{"compound": "L21 NbNi2Sn", "experiment": "a = 6.156 Å (diffraction), density = 9.34 g/cm³ (AlCu2Mn type, powder, X-ray density)", "method": "DFT (r2SCAN)", "unit-cell parameter a [Å]": 6.149, "ρ [g/cm3]": 9.399, "avg. NN distance rNN [Å]": 2.663, "closest atom–atom distance [Å]": 2.663}
{"compound": "H2O6P2Zr", "space_group": "P-3", "system": "two-dimensional (2D) nanosheet, number of layers: 2", "method": "r2SCAN+D3(BJ)", "remark": "doubtful", "average interlayer spacing [Å]": 5.475}
{"compound": "Al2GaInNP3", "space_group": "Cm", "method": "MACE-MPA-0 (machine-learned potential)", "alloy formation enthalpy from the P3m1 parent compounds In2Al2NP3 and Ga2Al2NP3 [meV/atom]": -6.738}
{"compound": "potassium gold cobalt oxide K2AuCoO4", "space_group": "Amm2", "method": "DFT-PBEsol", "net spin moment [Bohr magnetons per atom]": 0.2}
{"compound": "CsRbSr2Cl6", "space_group": "Cmmm", "method": "PET-OMat-S+D3(BJ) (machine-learned potential)", "Hill shear modulus [GPa]": 9.42, "Hill-averaged Young's modulus [GPa]": 24.70, "maximum zone-centre vibrational frequency of the computational cell [1/cm]": 237.0, "ν (Hill average)": 0.311, "isotropic aggregate VP [km/s]": 3.428, "isotropic aggregate VS [km/s]": 1.794}
{"compound": "FeO4S", "space_group": "Pnma", "experiment": "FeO4S (orthorhombic, Cmcm): ordered moment = 4.1 μB (for Fe, 4.2 K)", "method": "r2SCAN+rVV10", "maximum site-projected spin moment [Bohr magnetons]": 3.525}
{"compound": "cesium rubidium gold phosphide CsRbAuP", "space_group": "Ama2", "system": "(010) facet, slab thickness = 15.2 Å", "method": "DFT-PBEsol", "work function Φ [eV]": 2.0}
{"compound": "HfSn3O8", "space_group": "Immm", "system": "neutral Sn vacancy (site 1 of 2), 24-atom cell", "method": "DFT-PBEsol", "average outward displacement of the defect's nearest neighbors [Å]": 0.156, "greatest distance moved by any host atom [Å]": 0.376}
{"compound": "Ta-Pd compound Ta2Pd", "space_group": "P4/nmm", "system": "(001) facet, slab thickness = 9.3 Å", "method": "PET-MAD-S 1.6 (machine-learned potential)", "surface energy γ [J/m²]": 3.1}
{"compound": "CaSc4Ga5", "space_group": "P4/mmm", "method": "DFT-PBEsol", "cell volume per atom [Å^3/atom]": 19}
{"compound": "lanthanum nickel germanide LaNiGe2", "space_group": "Pnma", "system": "(001) facet, slab thickness = 5.2 Å", "method": "hybrid DFT (HSE06)", "remark": "doubtful", "DOS within ~0.2 eV of EF [states/eV per atom]": 0.311}
{"compound": "Ti-Nb-Ni compound TiNb3Ni4", "space_group": "I4mm", "method": "DFT (r2SCAN)", "ρ [g/cm3]": 8.268, "avg. NN distance rNN [Å]": 2.556, "unit-cell parameter a [Å]": 4.416, "cell parameter along the c axis [Å]": 11.56, "mean bond length at the Ti site for 14-fold coordination [Å]": 2.854, "mean bond length at the Nb site for 14-fold coordination [Å]": 2.860}
{"compound": "cerium sulfide Ce2S3", "space_group": "Pnma", "system": "(001) facet, slab thickness = 7.6 Å", "experiment": "Ce2S3 (phase not stated): work function = 3.95 eV (1700 K, thermionic emission)", "method": "DFT-PBEsol", "work function Φ [eV]": 3.7}
{"compound": "SSiY2", "space_group": "I4_1/amd", "system": "(100) facet, slab thickness = 11.2 Å", "method": "r2SCAN+SOC", "DOS within ~0.2 eV of EF [states/eV per atom]": 0.179}
{"compound": "Zr3SSe4Te", "space_group": "P3m1", "system": "I substituting for S, 1 in 4", "method": "HSE06+D3(BJ)", "ΔE_sub [eV]": 0.9}
{"compound": "HfCoGe", "space_group": "Pnma", "system": "(001) surface, 3.6 Å film", "method": "SevenNet-0 (machine-learned potential)", "surface energy γ [J/m²]": 2.1}
{"compound": "TiNb3C3", "space_group": "R3m", "system": "(11-20) surface, 7.7 Å film", "method": "TM", "work function Φ [eV]": 3.6}
{"compound": "Rh-In compound Rh2In3", "space_group": "P-3m1", "system": "(0001) facet, slab thickness = 5.5 Å", "method": "HSEsol", "DOS within ~0.2 eV of EF [states/eV per atom]": 0.403}
{"compound": "Pd-Cu-In compound Pd12CuIn3", "space_group": "P4/mmm", "method": "vdW-DF-cx", "DOS within ~0.4 eV of EF [states/eV per atom]": 0.800}
{"compound": "CsRbI2Cl12", "space_group": "R-3m", "method": "PET-MAD-S 1.6+D3(BJ) (machine-learned potential)", "elastic constant C44 [GPa]": 7.10, "maximum zone-centre vibrational frequency of the computational cell [1/cm]": 280.6, "alloy formation enthalpy from the R-3m parent compounds CsICl6 and RbICl6 [meV/atom]": -0.567, "ν (Hill average)": 0.277, "isotropic aggregate VP [km/s]": 2.749, "isotropic aggregate VS [km/s]": 1.528}
{"compound": "Cu2SSe2Si", "space_group": "Cmc2_1", "method": "DFT-PBEsol", "harmonic mean of the directional hole effective masses [m_e]": 0.617}
{"compound": "magnesium sulfide MgS", "space_group": "Pmmn", "system": "neutral S interstitial (S_{i}), 72-atom supercell", "method": "HSEsol", "theoretical largest energy gap near the Fermi level [eV]": 3.533, "theoretical ε(lowest unoccupied) − ε(highest occupied) [eV]": 3.533}
{"compound": "Cl2Cs2F4Rh", "space_group": "I4/mmm", "method": "r2SCAN+D3(BJ)-ATM", "net spin moment [Bohr magnetons per atom]": 0.1}
{"compound": "barium niobium oxide Ba4Nb2O9", "space_group": "P6_3/m", "method": "evGW@r2SCAN", "theoretical largest energy gap near the Fermi level [eV]": 5.663, "theoretical ε(lowest unoccupied) − ε(highest occupied) [eV]": 5.663}